DFT results

| Compound | Space group | Theory | Remark | Computed band-gap energy [eV] | experiment |
|---|---|---|---|---|---|
| LaSeTeY | R3m, rhombohedral | DFT-HSE06 | - | 0.0 | - |
| Li$_2$Mn$_3$PuS$_6$ | C2/m, monoclinic | DFT-HSE06 | - | 1.1 | - |
| Cl$_6$CsKNb | P$\bar{3}$1c, trigonal | DFT-HSE06 | - | 1.7 | - |
| C$_{19}$H$_{13}$ClN$_2$O$_2$ | P$\bar{1}$, triclinic | DFT-HSE06 | - | 2.1 | - |
| Cl$_6$Fr$_3$Rh | C2/m, monoclinic | DFT-HSE06 | - | 3.6 | - |
| FeIr$_2$Pd | R$\bar{3}$m, rhombohedral | DFT-HSE06 | - | 0.0 | - |
| Al$_2$BaS$_4$ | P4/nbm, tetragonal | DFT-HSE06 | - | 4.9 | Al2BaS4 (cubic, Pa-3): band gap 4.1 eV |
| Er$_2$Li$_3$NdSe$_6$ | C2/m, monoclinic | DFT-r2SCAN | 4f levels left out | 1.9 | - |
| AlCu$_2$InNi$_2$Ti$_2$ | P$\bar{4}$m2, tetragonal | DFT-r2SCAN | - | 0.0 | - |
| Y5NiAg4 | P4/mmm | DFT-r2SCAN | - | 0.0 | - |
| Ca$_6$PS$_4$ | Cmcm, orthorhombic | DFT-HSE06 | - | 0.2 | - |
| F$_4$FeLi$_2$ | P2$_1$/c, monoclinic | r2SCAN+U | - | 3.6 | - |
| Ca6PdBi2 | P-62m | r2SCAN+rVV10 | - | 0.0 | - |
| C$_{16}$H$_{12}$N$_8$S$_2$ | P$\bar{1}$, triclinic | DFT-HSE06 | - | 2.8 | - |
| SbTe$_5$ | P2/m, monoclinic | r2SCAN+rVV10 | - | 0.0 | - |
| C$_6$H$_8$Ag$_2$N$_4$O$_6$S | P$\bar{1}$, triclinic | DFT-HSE06 | - | 2.6 | - |
| Cl$_6$MnTl$_2$ | Fm$\bar{3}$m, cubic | DFT-HSE06 | - | 1.5 | - |
| Sc$_2$Te$_6$Tl$_2$U | C2/m, monoclinic | DFT-HSE06 | - | 1.2 | - |
| MnO$_6$Sr$_2$Zr | Fm$\bar{3}$m, cubic | DFT-HSE06 | - | 3.4 | - |
| Nb$_3$Se$_4$ | P6$_3$/m, hexagonal | DFT-HSE06 | - | 0.0 | band gap 0 eV (a metal, no gap) |
| CaLa$_4$Te$_5$ | I4/mmm, tetragonal | r2SCAN+rVV10 | - | 0.0 | - |
| Ca2PdCu | P21/m | DFT-r2SCAN | - | 0.0 | - |
| FeLuO$_6$Po | P$\bar{3}$1c, trigonal | r2SCAN+U | - | 1.7 | - |
| CaIn$_2$Se$_4$ | Cmcm, orthorhombic | DFT-HSE06 | - | 0.8 | - |
| GeMn$_3$Rh$_4$ | I4/mmm, tetragonal | DFT-r2SCAN | - | 0.0 | - |
| C$_5$H$_9$N$_2$O$_8$Yb | C222$_1$, orthorhombic | DFT-HSE06 | - | 4.8 | - |
| Ag$_2$F$_6$O$_3$Ta$_2$ | P2$_1$2$_1$2$_1$, orthorhombic | DFT-HSE06 | - | 4.8 | - |
| Ac$_4$N$_2$STe$_2$ | C2/m, monoclinic | DFT-HSE06 | - | 1.5 | - |
| GeSe$_2$SnY$_4$ | I$\bar{4}$m2, tetragonal | DFT-HSE06 | - | 0.0 | - |
| Cl$_6$CrCsSn | P312, trigonal | DFT-HSE06 | - | 2.8 | - |
| Tm(NO3)3 | P21/c | DFT-HSE06 | 4f levels left out | 5.3 | - |
| BaF$_6$Ge | Fm$\bar{3}$m, cubic | DFT-r2SCAN | - | 7.3 | - |